Simulation summary

As measured, FeB (Pnma) has a volume of 8.23 Å³/atom (300 K, diffraction).
Task: estimate the PBEsol result for β-iron monoboride.
Answer: volume per atom 7.8 A^3/atom